DFT results

Task: estimate the vdW-DF3-opt2 result for a neutral Se vacancy (site 2 of 2) in NbSe2ICl (P-1) (30-atom cell).
Answer: calculated maximum gap around the Fermi energy 0.936 eV and calculated HOMO-LUMO energy gap ΔE$_{HL}$ 0.936 eV

Q: What does DD-RSH-CAM give for I substituting for Cl (next to 5 Ag and 1 Na) in NaAg2Cl3 (I4/mmm) (1 in 15)?
A: The calculated maximum gap around the Fermi energy is 4.106 eV and the calculated HOMO-LUMO energy gap ΔE$_{HL}$ is 4.106 eV.

Task: estimate the r²SCAN result for a $\mathrm{Kr_{i}}^{0}$ center in trigonal Cs$_{2}$PdTeO$_{6}$ (P-3m1, #164) (30-site supercell).
Answer: calculated maximum gap around the Fermi energy 2.361 eV and calculated HOMO-LUMO energy gap ΔE$_{HL}$ 2.361 eV

Task: estimate the TM result for a $\mathrm{Pb_{Li}}$ center (site 2 of 3) in monoclinic Li$_{3}$NbO$_{4}$ (P2/c, #13) (substitution level 1/12) (remark: doubtful).
Answer: calculated maximum gap around the Fermi energy 1.040 eV

Task: estimate the PBEsol0 result for a $\mathrm{Te_{Se}}$ center (site 1 of 3) in rhombohedral ordered Hg$_{0.25}$Zn$_{0.75}$S$_{0.625}$Se$_{0.375}$ (R3m, #160) (substitution level 1/9).
Answer: calculated maximum gap around the Fermi energy 1.443 eV and calculated HOMO-LUMO energy gap ΔE$_{HL}$ 1.443 eV

Task: estimate the DD-r²SCANH result for a $\mathrm{Va_{Cl}}^{0}$ center in cubic Cs$_{2}$SrCdCl$_{6}$ (Fm-3m, #225) (30-site supercell).
Answer: calculated maximum gap around the Fermi energy 3.059 eV, calculated HOMO-LUMO energy gap ΔE$_{HL}$ 2.792 eV, total magnetic moment per cell 1 Bohr magnetons and maximum atom-resolved spin moment 0.275 Bohr magnetons

Task: estimate the HSE result for Ba2LaSbO6 (C2/m).
Answer: calculated maximum gap around the Fermi energy 5.860 eV and calculated HOMO-LUMO energy gap ΔE$_{HL}$ 5.860 eV

Task: estimate the r²SCAN result for a $\mathrm{Nb_{Sn}}$ center in monoclinic ordered Mg$_{1.5}$Cd$_{0.5}$SnO$_{4}$ (C2/m, #12) (substitution level 1/4).
Answer: calculated maximum gap around the Fermi energy 1.952 eV and calculated HOMO-LUMO energy gap ΔE$_{HL}$ 0.000 eV

Q: What does B3PW91 give for a $\mathrm{Va_{Se}}^{0}$ center (next to 1 Cd and 3 Zn) in tetragonal ordered Mg$_{0.125}$Cd$_{0.125}$Zn$_{0.75}$Se (P-4m2, #115) (32-site supercell)?
A: The calculated maximum gap around the Fermi energy is 2.732 eV and the calculated HOMO-LUMO energy gap ΔE$_{HL}$ is 2.732 eV.

Experimentally, undoped MoO3 (α, orthorhombic) has a band gap of 3.0 eV (bulk, approximate value).
Task: estimate the HSE result for a $\mathrm{Ag_{Mo}}$ center (site 1 of 2) in β′-MoO$_{3}$ (substitution level 1/8) (remark: doubtful: the cell isn't fully relaxed).
Answer: calculated maximum gap around the Fermi energy 1.780 eV, calculated HOMO-LUMO energy gap ΔE$_{HL}$ 1.780 eV, total magnetic moment per cell 3 Bohr magnetons and maximum atom-resolved spin moment 1.653 Bohr magnetons

Task: estimate the HSE result for triclinic ordered Ga$_{0.6}$Al$_{0.4}$P$_{0.2}$As$_{0.8}$ (P1, #1).
Answer: calculated maximum gap around the Fermi energy 2.042 eV and calculated HOMO-LUMO energy gap ΔE$_{HL}$ 2.042 eV

Task: estimate the DD-PBE0+SOC result for pyrite-type GeN$_{2}$.
Answer: calculated maximum gap around the Fermi energy 3.826 eV and calculated HOMO-LUMO energy gap ΔE$_{HL}$ 3.826 eV

In experiments on undoped CuPS3 (P42/mnm), the band gap is 2.2 eV (298 K, UV-vis diffuse reflectance).
Q: What does HSE give for a $\mathrm{Sb_{P}}$ center in tetragonal CuPS$_{3}$ (P4$_{2}$/mnm, #136) (substitution level 1/8)?
A: The calculated maximum gap around the Fermi energy is 1.804 eV and the calculated HOMO-LUMO energy gap ΔE$_{HL}$ is 1.804 eV.

Task: estimate the GGA-PBEsol result for a $\mathrm{Al_{Ni}}$ center in cubic BaSrNiMoO$_{6}$ (F-43m, #216) (substitution level 1/4) (remark: doubtful: the moment doesn't fit the electron count, so bands are partly filled on this k-mesh).
Answer: calculated maximum gap around the Fermi energy 0.593 eV and calculated HOMO-LUMO energy gap ΔE$_{HL}$ 0.000 eV

Task: estimate the HSE result for tetragonal Mg$_{3}$BN$_{3}$ (P4/mmm, #123).
Answer: calculated maximum gap around the Fermi energy 1.200 eV and calculated HOMO-LUMO energy gap ΔE$_{HL}$ 1.200 eV

Q: What does HSE give for a neutral Al vacancy (site 4 of 5) in Ga2Al5Sb7 (R3m) (42-atom cell) (remark: doubtful)?
A: The calculated maximum gap around the Fermi energy is 0.399 eV.